Computed values

Ru4GeSi3 [R3, rhombohedral] | PET-OMat-S (machine-learned potential) | GH 82.77 GPa | Hill Young's modulus EH 216.3 GPa | C11 319.9 GPa | C12 133.0 GPa | C13 109.7 GPa | C33 335.0 GPa
AlF3 [Pm-3m], started as R32 | HSE06@PBE | calculated direct band gap 10.53 eV; vs expt.: AlF3 (R-3c): band gap = 11.0 eV (approximate value)
RuAl2 [I4/mmm, tetragonal], +1% uniaxial strain parallel to [100] | SevenNet-0 (machine-learned potential) | ΔE vs. the undeformed cell 0.417 meV atom⁻¹ | σ (uniaxial, tension positive) 0.946 GPa
Sr3VO4F [I4/mcm] | PBE+U | ΔEf -3.09 eV atom⁻¹
Fe3Se4 [C2/m], no spin | DFT-PBE (remark: doubtful: it includes the strain energy of another functional's geometry) | ΔE relative to the FM-initialized calculation 38.57 meV per Fe atom
Cu2GaAl2 [P3m1, trigonal] | LAK | density of states N(E) averaged over approximately EF ± 0.2 eV 0.245 states/eV per atom
FeSeS [Pmn2_1, orthorhombic], +2.4% biaxial strain parallel to (100) | DFT-PBEsol | longest S bond length in the first coordination shell 2.470 Å | (100) out-of-plane strain -1.307 %
MnS2 [Pa-3, cubic], in the ferromagnetic phase | DFT-PBEsol | mean atomic volume 13.4 Å³/atom
Y6ScAlN8 [P2/m, monoclinic] | DFT-HSE06 | calculated direct band gap 1.162 eV
SnSi3 [P3m1, trigonal] | DFT-PBEsol (remark: without LO-TO splitting) | maximum zone-center phonon frequency (no LO-TO splitting) 471 cm-1
ZrHf2SSe5 [P3m1, trigonal], -0.5% uniaxial strain parallel to [0001] | r2SCAN+rVV10 | ΔE vs. the undeformed cell 0.073 meV atom⁻¹ | σ (uniaxial, tension positive) -0.187 GPa
AlFeP2S6, atomically thin sheet, uniaxial Δa/a0 = +2.4%, with a the shortest lattice vector | DFT-PBEsol | net spin moment 0.30 μB/atom
Ni2S3O9 [P63/m] | PBE+U | highest spin moment of any atom 1.750 μB
Co2ZrSi2 [I4/mmm, tetragonal] | SevenNet-l3i5 (machine-learned potential) | ΔEf -0.83 eV atom⁻¹
Sr2CaMoO6 [Fm-3m], at 3 GPa | GW (G0W0@PBE) | calculated direct band gap 3.565 eV; vs expt.: Sr2CaMoO6 (P21/c) at ambient pressure: optical gap = 2.7 eV (at room temperature, from the onset of optical absorption)
Sr3Ca3Au2Hg2 [Amm2, orthorhombic] | PET-OMAD-S (machine-learned potential) | bulk elastic modulus 32 GPa
rocksalt ScSe [Fm-3m, cubic], +1.6% uniaxial strain parallel to [111] | DFT-PBE | a-axis length 5.489 Å | ρ 4.980 g cm⁻³ | nearest-neighbor distance averaged over all atoms 2.744 Å | min. Se–1NN distance 2.744 Å | longest Se bond length in the first coordination shell 2.744 Å | average lateral strain -0.588 %; vs expt.: unstrained ScSe (NaCl type, Fm-3m): a = 5.398 Å (298 K)
wurtzite ZnO, under an applied pressure of 20 GPa | DFT-PBE | wavenumber of the lowest-lying optical phonon at the Brillouin zone centre (negative if imaginary) 67.42 cm-1
alpha-BeCl2 [Ibam, orthorhombic], +1.2% biaxial strain parallel to (001) | rVV10 | hole eff. mass (directional harmonic avg.) 2.898 m0 | ΔE vs. the undeformed cell 0.264 meV atom⁻¹ | ⟨σ∥⟩ (tension positive) 0.312 GPa
Fe4Mn [R-3m], at 4.5 GPa | DFT-PBE | net spin moment 0.76 μB/atom
Ni2In-type Co2Ge, under an applied pressure of 2 GPa | DFT-PBE | a-axis length 3.989 Å | cell length c 4.986 Å | ρ 9.209 g cm⁻³ | nearest-neighbor distance averaged over all atoms 2.366 Å | min. Co–1NN distance 2.303 Å | longest Co bond length in the first coordination shell 2.619 Å; vs expt.: Co2Ge (P63/mmc) at ambient pressure: a = 3.914, c = 5.004 Å (X-ray diffraction); Co2Ge (hexagonal, P63/mmc) at ambient pressure: density = 8.91 g/cm³
NaCrSe2 [R-3m, rhombohedral], +3% biaxial strain parallel to (0001) | DFT (LDA) | net spin moment 0.75 μB/atom; vs expt.: unstrained NaCrSe2 (R-3m): saturation moment per atom = 0.75 μB (single crystal, in a saturating field, 2 K, SQUID magnetometry)
W4S3Se5 [Cm, monoclinic], +1.5% biaxial strain parallel to (100) | GFN1-xTB (tight binding) | hole eff. mass (directional harmonic avg.) 0.655 m0 | ΔE vs. the undeformed cell 5.307 meV atom⁻¹ | ⟨σ∥⟩ (tension positive) 3.047 GPa
Ni2Mn5VO12 [C2/m, monoclinic] | PBE+U | ΔEf -1.71 eV atom⁻¹